## HfFeZn4 (space group F-43m)
mBEEF results
formation energy per atom: -0.04 eV per atom

## MnFe9CoPt (space group I4/mmm), I4/mmm ordered phase, 0% dissimilar pairs
DFT-PBEsol results
formation energy per atom: 0.01 eV per atom

## MnFeCo3Ni3 (space group P4mm)
PET-OMat-S (machine-learned potential) results
formation energy per atom: -0.03 eV per atom

## LiLaTi2O6 (space group R3)
vdW-DF-C09 results
remark: doubtful: it includes the strain energy of another functional's geometry
formation energy per atom: -3.37 eV per atom

## LiInPb2O6 (space group P-31m)
LAK results
remark: doubtful: it includes the strain energy of another functional's geometry
formation energy per atom: -1.38 eV per atom

## WAu5 (space group P-62m)
MACE-MPA-0 (machine-learned potential) results
formation energy per atom: 0.31 eV per atom

## CrB-type vanadium monoboride
DFT-PBEsol results
formation energy per atom: -0.91 eV per atom
experiment: formation enthalpy -138.49 kJ/mol (298 K)

## ScInBr6 (space group Fm-3m)
DFT-PBEsol results
formation energy per atom: -1.23 eV per atom

## CsRbPtH4 (space group I-4m2)
RPA@r2SCAN results
formation energy per atom: -0.40 eV per atom

## Pb4CdSe3Te2 (space group R-3m)
DFT-PBEsol results
formation energy per atom: -0.44 eV per atom

## LaPtGaO6 (space group P312)
MACE-MPA-0 (machine-learned potential) results
formation energy per atom: -1.76 eV per atom

## NbMo3 (space group Immm)
BEEF-vdW results
remark: doubtful: it includes the strain energy of another functional's geometry
formation energy per atom: -0.08 eV per atom

## BaScSnF (space group P4/nmm)
DFT-PBEsol results
formation energy per atom: -1.78 eV per atom

## Sr2FeWSe6 (space group Fm-3m)
DFT-PBEsol results
formation energy per atom: -0.67 eV per atom

## TaVGe (space group Imma)
MS0 results
remark: doubtful: it includes the strain energy of another functional's geometry
formation energy per atom: -0.30 eV per atom

## B2 NiHf (space group Pm-3m)
MACE-MPA-0 (machine-learned potential) results
formation energy per atom: -0.43 eV per atom
experiment: NiHf (Cmcm): formation enthalpy -96.6 kJ/mol (298 K, direct synthesis calorimetry)

## PbHg3S2Se2 (space group Pmm2), Amm2 configuration
DFT-PBEsol results
formation energy per atom: -0.19 eV per atom

## Sr4N2FI (space group R-3m)
DFT (r2SCAN) results
formation energy per atom: -1.73 eV per atom

## TiCuB (space group R3m)
AM05 results
remark: doubtful: it includes the strain energy of another functional's geometry
formation energy per atom: -0.44 eV per atom

## Sr2Ni4Mg3Zn3 (space group P6/mmm)
DFT-PBEsol results
formation energy per atom: -0.11 eV per atom

## Te2Se (space group P6_3mc), initialized in the P63mc phase
rev-vdW-DF2 results
formation energy per atom: 0.02 eV per atom

## Ba4Ge3O10 (space group I4/mmm)
SevenNet-0 (machine-learned potential) results
formation energy per atom: -2.21 eV per atom

## TaMoAsP (space group Imm2)
LAK results
remark: doubtful: it includes the strain energy of another functional's geometry
formation energy per atom: -0.56 eV per atom

## HgClI (space group P21/m)
r2SCAN+rVV10 results
formation energy per atom: -0.69 eV per atom